First-principles data

- ZnCu2SiSSe3 in Cm: PET-OMat-S+D3(BJ) (machine-learned potential) lowest zone-center optical phonon frequency (negative if imaginary) 58.59 1/cm
- PbCs2Sb2 in Ibam: PBEsol ΔE_f -0.3 eV/atom
- WFeCa2O6 in Fm-3m: PET-OMat-S (machine-learned potential) (remark: without LO-TO splitting) top zone-centre optical mode 907 1/cm
- SnZnP2 in P-4m2: r²SCAN lattice parameter a 4.002 Å, unit-cell parameter c 5.632 Å, ρ_calc 4.529 g/cm3, average nearest-neighbor distance ⟨d_NN⟩ 2.412 Å [observed: SnZnP2 (chalcopyrite, I-42d): density 4.52 g/cm³ (298 K, X-ray)]
- Pb3BaSb2O in I4mm: r2SCAN0+SOC V/N 30 A^3/atom
- Al3Rh in Pmmn: MS-B86bl (remark: doubtful: it includes the strain energy of another functional's geometry) ΔE_f -0.6 eV/atom
- ZnNaK2F6 in Fm-3m: r2SCAN+SOC (remark: doubtful: the average over energy may be far from the value at the Fermi level itself, and can even change the other way) density of states within about 0.2 eV of the Fermi energy 0.842 states/eV per atom
- Nb3TaAsN3 in Pmm2: PET-OMat-S (machine-learned potential) V/N 13 A^3/atom
- ordered Cd0.25Zn0.75O in P-4m2, +1% uniaxial strain along [001], other dimensions held: SCAN computed min. direct gap 0.587 eV [observed: Cd0.25Zn0.75O (alloy, P63mc): band gap 2.46 eV (film, near-band-edge luminescence)]
- ZnAuYLa in F-43m: PBEsol elastic constant C44 28.10 GPa, ħω_p (directional average) 4.225 eV, bulk resistivity × MFP, directional mean 13.98 10⁻¹⁶ Ω m², Poisson's ratio (Hill) 0.350, speed of sound (longitudinal, polycrystalline) 3.473 km s⁻¹, transverse sound velocity v_t of the polycrystalline aggregate 1.670 km s⁻¹
- Bi3Al2Ga3Sb2 in C2: PBEsol V/N 31 A^3/atom
- SnAl2Pd9 in P-3m1: PET-OMAD-S (machine-learned potential) G_VRH 55.57 GPa, Young's modulus E in the Hill approximation 150.6 GPa, maximum zone-centre phonon frequency ω_max of the modelled cell 235.7 1/cm, Poisson's ratio (Hill) 0.355, speed of sound (longitudinal, polycrystalline) 4.817 km s⁻¹, transverse sound velocity v_t of the polycrystalline aggregate 2.286 km s⁻¹
- ordered Hg0.4Cd0.6 in C2/m: PBEsol (remark: without LO-TO splitting) top zone-centre optical mode 149 1/cm
- MnFePt in Imm2, on the lattice of MnFeNi: PBEsol (remark: doubtful) average nearest-neighbor distance ⟨d_NN⟩ 2.417 Å, mean distance between the platinum site and the 12 closest atoms 2.471 Å
- Hg2AuBSe2S2 in Pmn21: r²SCAN lowest zone-center optical phonon frequency (negative if imaginary) 26.76 1/cm
- TiP-type ZrAs, at 10 GPa: PBEsol V/N 19 A^3/atom [observed: ZrAs (P63/mmc) at ambient pressure: volume 20.16 Å³/atom (diffraction)]
- Zr2N2S in P-3m1, -0.8% uniaxial strain along [0001]: M06-2X computed band gap 4.0 eV [observed: Zr2N2S (P63/mmc): optical gap 2.9 eV (film, nanostructure, 99 nm, ellipsometry)]
- SnIn2BeAs2P2 in C2, at 3 GPa: HISS+SOC lowest zone-center optical phonon frequency (negative if imaginary) 79.26 1/cm
- Cs2AuBr in Cmcm: PBEsol V/N 43 A^3/atom
- AlBSb2 in P-4m2: r²SCAN V/N 23 A^3/atom
- Zn2HgMgTeSe3 in Cm: PBEsol ΔE_f -0.6 eV/atom
- B5Bi2As2Sb in R3m: PBEsol CBM effective mass 0.31 mₑ
- Pt2NiGa in P4/mmm, +4.5% shear strain between [001] and [100]: HSE06 (remark: doubtful: the cells may be in different spin or electronic states, so their differences needn't come from the stated change) density of states within about 0.2 eV of the Fermi energy 0.248 states/eV per atom, spin polarisation in the vicinity of the Fermi level -30.28 %, largest local magnetic moment (spin contribution) 0.970 μ_B, strain energy per atom -17.27 meV atom⁻¹
- tetragonal SiS2 in I-42d, +1% uniaxial strain along [100], other dimensions held: PBEsol (remark: without LO-TO splitting) top zone-centre optical mode 540 1/cm [observed: unstrained SiS2 (bulk chain structure of edge-sharing tetrahedra, Ibam): highest zone-centre phonon 630 cm⁻¹ (Raman)]
- CsClF in I4/mmm: PBEsol computed band gap 3.2 eV
- WV4Ti in F-43m, +2% biaxial strain in the (001) plane, other dimensions held: PBEsol density of states within about 0.2 eV of the Fermi energy 1.609 states/eV per atom, strain energy per atom 15.01 meV atom⁻¹, average in-plane stress (tensile positive) 8.079 GPa
- Ga3Au4 in I4/mmm: PBEsol V/N 17 A^3/atom
- ordered Si0.5Sn0.5 in Cm, at 3 GPa: HSE06 (remark: doubtful) computed min. direct gap 0.491 eV
- TiTa3N2 in P3m1: optPBE-vdW ΔE_f -1.0 eV/atom
- YLa2Cl3 in C2/m: optPBE-vdW V/N 31 A^3/atom
- Mo2TiSe6 in P3m1, -1.5% biaxial strain in the (0001) plane: r2SCAN+D3(BJ) strain along the (0001) plane normal 0.841 %
- CrMgO4 in I41/amd: LDA computed min. direct gap 1.948 eV